Simulation summary

CsLiCdS2 [I-4m2] by MACE-MPA-0+D3(BJ) (machine-learned potential) -> VRH shear modulus G 15.02 GPa, modulus of elasticity (Hill average) 37.17 GPa, C11 52.58 GPa, C12 11.31 GPa, C13 13.28 GPa, C33 34.36 GPa
rhombohedral Al3Ga2N3P2 [R3m], at 2.5 GPa by r²SCAN+SOC -> density of electronic states g(E) within roughly 0.2 eV on either side of the Fermi level 0.056 states/eV per atom
orthorhombic Bi3Al2Ga [Pmn21] by revTPSS (remark: doubtful: it includes the strain energy of another functional's geometry) -> E_f 0.2 eV/atom
CaSrSb2As2 [Pm], on the lattice of BaSrSb2As2 by PBEsol (remark: doubtful) -> density of electronic states g(E) within roughly 0.2 eV on either side of the Fermi level 0.273 states/eV per atom
monoclinic HfCaK2S4 [P2/m] by PBEsol -> harmonic mean of the directional hole effective masses 0.535 m0, VRH shear modulus G 29.94 GPa, modulus of elasticity (Hill average) 73.91 GPa, isotropic Poisson ratio (VRH) 0.234, vL (polycrystal) 4.830 km/s
ScInAl2N4 [R-3m], at 2.5 GPa by r2SCAN -> lattice constant a 3.047 Å, lattice parameter c 29.97 Å, crystallographic density Dx 5.578 g/cc, avg. NN distance rNN 2.119 Å, minimum distance from Al to its nearest neighbors 2.076 Å, longest Al bond length in the first coordination shell 2.085 Å
hexagonal Al3Nb2Hf2 [P6/mmm], in the Hf2Zr2Al3 lattice by PBEsol -> density of electronic states g(E) within roughly 0.2 eV on either side of the Fermi level 0.839 states/eV per atom
orthorhombic CuRuW2 [Cmmm] by rSCAN -> V/N 14 Å3/atom
monoclinic ordered Zn0.25Hg0.75S0.5Se0.5 [C2] by LDA+U (remark: doubtful: it includes the strain energy of another functional's geometry) -> mixing energy relative to Hg2SSe and Zn2SSe in the I-42d structure 7.616 meV atom⁻¹
CsCl-type iron monoaluminide by HSE06 (remark: doubtful: the run may have ended in a false, metastable or unconverged electronic or spin state) -> magnetic moment 0.4 μB per atom
KRb2Nb3O9 [P3m1] by PBEsol -> incompressibility 114 GPa
hexagonal Zn3Cu2Y [P6/mmm] by r2SCAN -> density of electronic states g(E) within roughly 0.2 eV on either side of the Fermi level 0.444 states/eV per atom, direction-averaged ωp 5.709 eV, bare in-plane plasma frequency ωp,ab 5.336 eV, free-carrier plasma energy in the c direction 6.390 eV, orientationally averaged ρλ figure of merit 10.66 10⁻¹⁶ Ω m², basal-plane ρλ 11.70 10⁻¹⁶ Ω m²
monoclinic ordered In0.5Ga0.5S0.25Se0.75 [Pm], biaxially strained by -2% in the (001) plane by r²SCAN+D3(BJ) -> lattice constant a 6.531 Å, cell length b 3.742 Å, lattice parameter c 8.610 Å, crystallographic density Dx 5.200 g/cc, avg. NN distance rNN 2.440 Å, minimum distance from S to its nearest neighbors 2.346 Å
Cd3SbBr2Cl [Pm] by sX-LDA -> calculated smallest valence-to-conduction band gap at the same k-point 0.957 eV
Y4AlGa3O12 [P-1] by HSE06 -> E_f -3.0 eV/atom
B2NP [Pmn21], +1.8% shear strain between [100] and [010] by PBEsol on HSE06 bands with spin–orbit coupling -> directionally averaged electron mobility at 300 K 225.9 cm²/(V s), hole mobility at 300 K averaged over x, y and z 691.4 cm²/(V s)
tetragonal Rh2Ru4WTa [P4/mmm] by r2SCAN -> E_f -0.2 eV/atom
orthorhombic ZnZr3 [Pmmm] by HSE06 -> V/N 21 Å3/atom
tetragonal Cu3ReV4As4 [I4mm] by PBEsol -> V/N 14 Å3/atom
trigonal Al3As3Si3SeS2 [P31m] by SCAN+rVV10 -> E_f -0.5 eV/atom
HfNi6Al [P-6m2], on the lattice of HfNi6Sn by r²SCAN+rVV10 -> density of electronic states g(E) within roughly 0.2 eV on either side of the Fermi level 0.996 states/eV per atom
TiSi2-type Al2Ru by TASK -> calculated band-gap energy 0.3 eV [measured: band gap = 0.3 eV (polycrystal, 95% dense, Arrhenius fit of resistivity above 500 K)]
Li2MgHgSb2 [P-4m2] by PBEsol -> frequency of the lowest Γ-point optical mode (negative values denote imaginary frequencies) 40.18 cm-1
hexagonal ScCsS2 [P63/mmc] by PET-OMAD-S+D3(BJ) (machine-learned potential) -> frequency of the lowest Γ-point optical mode (negative values denote imaginary frequencies) 53.07 cm-1, lattice thermal conductivity (κxx + κyy + κzz)/3 at 300 K 5.127 W m-1 K-1, lattice thermal conductivity κ⊥ (normal to c) at 300 K 5.492 W m-1 K-1, c-axis lattice thermal conductivity at 300 K 4.396 W m-1 K-1, mean κ_lat of the monoisotopic crystal at T = 300 K 5.139 W m-1 K-1